1. Cu2RhCl6 (R-3): rVV10 lattice constant a 6.190 Å, lattice constant c 17.32 Å, D_calc 3.837 g/cm^3, average nearest-neighbor distance 2.249 Å
2. Bi2YInO6 (Pc), +2.4% biaxial strain in the (001) plane: DFT-r2SCAN lattice constant a 5.838 Å, unit-cell parameter b 6.235 Å, lattice constant c 10.04 Å, D_calc 7.897 g/cm^3, average nearest-neighbor distance 2.202 Å, shortest In–X distance (X in the first shell) 2.137 Å
3. Y2AgCd (P4/mmm): DFT-r2SCAN lattice constant a 3.662 Å, lattice constant c 7.437 Å, D_calc 6.627 g/cm^3, average nearest-neighbor distance 3.166 Å, shortest Cd–X distance (X in the first shell) 3.234 Å, first-shell Cd bond distance (max.) 3.718 Å
4. URhAl (P-62m), +0.75% uniaxial strain along [0001]: DFT-PBEsol lattice constant a 6.687 Å, lattice constant c 4.165 Å, D_calc 11.36 g/cm^3, average nearest-neighbor distance 2.694 Å, shortest Al–X distance (X in the first shell) 2.609 Å, first-shell Al bond distance (max.) 3.238 Å; vs measured: unstrained URhAl (P-62m): a = 6.965 Å
5. Na2MnSnSe4 (I-4), +1.2% uniaxial strain along [001]: DFT-PBEsol lattice constant a 6.806 Å, lattice constant c 9.759 Å, D_calc 3.934 g/cm^3, average nearest-neighbor distance 2.588 Å, shortest Se–X distance (X in the first shell) 2.465 Å, first-shell Se bond distance (max.) 2.980 Å
6. Pb3SnSe3Te (Amm2): DFT-r2SCAN lattice constant a 4.404 Å, unit-cell parameter b 12.48 Å, lattice constant c 8.805 Å, D_calc 7.583 g/cm^3
7. WMoC (Pca21), -0.8% uniaxial strain along [001]: DFT-r2SCAN lattice constant a 6.080 Å, unit-cell parameter b 4.743 Å, lattice constant c 5.172 Å, D_calc 12.99 g/cm^3, average nearest-neighbor distance 2.096 Å, shortest C–X distance (X in the first shell) 2.096 Å
8. Sr3Cr2O8 (R-3m), +0.75% uniaxial strain along [0001]: DFT-r2SCAN lattice constant a 5.553 Å, lattice constant c 20.41 Å, D_calc 4.523 g/cm^3, average nearest-neighbor distance 1.888 Å, shortest O–X distance (X in the first shell) 1.696 Å, first-shell O bond distance (max.) 1.712 Å; vs measured: unstrained Sr3Cr2O8 (R-3m): a = 5.562, c = 20.221 Å (diffraction)
9. Zr8CuNiGa2 (P422): DFT-r2SCAN lattice constant a 6.665 Å, lattice constant c 5.289 Å, D_calc 7.007 g/cm^3, average nearest-neighbor distance 2.745 Å
10. Ta4Rh5P5 (I-4), at 4 GPa: DFT-HSE06 lattice constant a 9.004 Å, lattice constant c 5.784 Å, D_calc 9.867 g/cm^3, average nearest-neighbor distance 2.448 Å, average distance from the Rh site to the atoms in its nearest-neighbour shell 2.472 Å
11. AgCu8 (P-31m): DFT-r2SCAN lattice constant a 4.481 Å, lattice constant c 6.296 Å, D_calc 9.346 g/cm^3, average nearest-neighbor distance 2.517 Å, shortest Ag–X distance (X in the first shell) 2.587 Å, first-shell Ag bond distance (max.) 2.623 Å
12. C4H12Br4FeP (F-43m), at 2 GPa: r2SCAN+D3(BJ) lattice constant a 10.48 Å, D_calc 2.692 g/cm^3, average nearest-neighbor distance 1.400 Å, shortest Fe–X distance (X in the first shell) 2.322 Å, first-shell Fe bond distance (max.) 2.322 Å, ΔV/V0 -13.48 %
13. TiRh2Al5 (Cm): DFT-r2SCAN lattice constant a 18.34 Å, unit-cell parameter b 2.951 Å, lattice constant c 4.386 Å, D_calc 5.444 g/cm^3, average nearest-neighbor distance 2.551 Å, conventional-cell β 92.72 deg
14. orthorhombic MnAl6, -2.4% uniaxial strain along [010]: DFT-r2SCAN lattice constant a 7.496 Å, unit-cell parameter b 6.251 Å, lattice constant c 8.824 Å, D_calc 3.483 g/cm^3, average nearest-neighbor distance 2.465 Å, shortest Mn–X distance (X in the first shell) 2.389 Å; vs measured: MnAl6 (Cmcm): a = 7.552, b = 6.498, c = 8.87 Å (on the paper's own axes); unstrained MnAl6 (Cmcm): density = 3.27 g/cm³ (single crystal, contains slight Zn, Zn0.03Mn0.96Al6)
15. TiNi4Al5 (P4/mmm), +2% biaxial strain in the (001) plane: DFT-r2SCAN lattice constant a 2.916 Å, lattice constant c 15.06 Å, D_calc 5.414 g/cm^3, average nearest-neighbor distance 2.525 Å, shortest Al–X distance (X in the first shell) 2.489 Å, first-shell Al bond distance (max.) 2.496 Å
16. MgCd2Te3 (Cc), +1% uniaxial strain along [010]: DFT-HSE06 lattice constant a 7.957 Å, unit-cell parameter b 13.98 Å, lattice constant c 7.964 Å, D_calc 5.015 g/cm^3, average nearest-neighbor distance 2.812 Å, shortest Cd–X distance (X in the first shell) 2.841 Å
17. Ag3CuRu2 (Amm2), +1.5% biaxial strain in the (001) plane: DFT-r2SCAN lattice constant a 4.740 Å, unit-cell parameter b 2.761 Å, lattice constant c 14.46 Å, D_calc 10.35 g/cm^3, average nearest-neighbor distance 2.708 Å, shortest Ru–X distance (X in the first shell) 2.653 Å
18. Na2CoNiO4 (C2/m): DFT-PBEsol lattice constant a 10.42 Å, unit-cell parameter b 2.890 Å, lattice constant c 5.116 Å, D_calc 4.968 g/cm^3, average nearest-neighbor distance 2.013 Å, conventional-cell β 99.05 deg
19. ε-Ti2N (P42/mnm): DFT-r2SCAN lattice constant a 4.935 Å, lattice constant c 3.023 Å, D_calc 4.950 g/cm^3, average nearest-neighbor distance 2.072 Å, shortest N–X distance (X in the first shell) 2.072 Å, first-shell N bond distance (max.) 2.073 Å; vs measured: a = 4.946, c = 3.03 Å (β, TiO2 type), density = 4.91 g/cm³ (X-ray density)
20. In4Ga2Se5S (P3m1), at 8 GPa: HSE06+D3 lattice constant a 3.741 Å, lattice constant c 22.93 Å, D_calc 6.128 g/cm^3, average nearest-neighbor distance 2.495 Å, shortest In–X distance (X in the first shell) 2.461 Å, first-shell In bond distance (max.) 2.684 Å
21. GeSi4C4Sn (Cm): DFT-r2SCAN lattice constant a 11.02 Å, unit-cell parameter b 3.302 Å, lattice constant c 8.128 Å, D_calc 4.485 g/cm^3, average nearest-neighbor distance 1.972 Å, conventional-cell β 118.3 deg
22. PtMoSe4 (C2/m): r2SCAN+rVV10 lattice constant a 12.81 Å, unit-cell parameter b 3.534 Å, lattice constant c 6.495 Å, D_calc 7.848 g/cm^3, average nearest-neighbor distance 2.533 Å, conventional-cell β 119.2 deg
23. Ba2Sc2O5 (P4/mmm), at 3 GPa: DFT-HSE06 lattice constant a 4.113 Å, lattice constant c 8.132 Å, D_calc 5.367 g/cm^3, average nearest-neighbor distance 2.203 Å, shortest O–X distance (X in the first shell) 1.956 Å, first-shell O bond distance (max.) 2.082 Å
24. GaCoF6 (R-3): DFT-r2SCAN lattice constant a 4.922 Å, D_calc 4.357 g/cm^3, shortest Co–X distance (X in the first shell) 1.909 Å, first-shell Co bond distance (max.) 1.909 Å